Calculated properties

formula	symmetry	case	functional	calculated smallest direct band-gap energy E_g,dir [eV]	observed
Pb₅S₂I₆	C2/m, monoclinic	on the r2SCAN+rVV10 structure	r2SCANh	2.60	band gap 1.73 eV (diffuse reflectance)
2-manganese tetraphosphide	-	on the r2SCAN structure	GLLB-SC	1.11	MnP4 (monoclinic 8-layer (8L), C2/c): band gap 0.28 eV (single crystal, thermal gap, twice the resistivity activation energy, resistivity vs temperature)
Ba₃InS₄Cl	I4/mcm, tetragonal	on the r2SCAN+rVV10 structure	evGW0	4.88	-
lithium metasilicate	Cmc2₁, orthorhombic	-	HSEsol	7.51	-
BaHgS₂	Pmc2₁, orthorhombic	-	vdW-DF3-opt2	1.16	-
LaVI₅O₁₆	P2₁/c, monoclinic	-	revPBE+D3	0.88	-
CsSbSe2	P21/c	-	HSE06+D3	2.30	-
rock-salt LiCl	Fm-3m	on the r2SCAN structure	evGW0	9.86	band gap 9.4 eV (rock salt, mostly low-temperature values)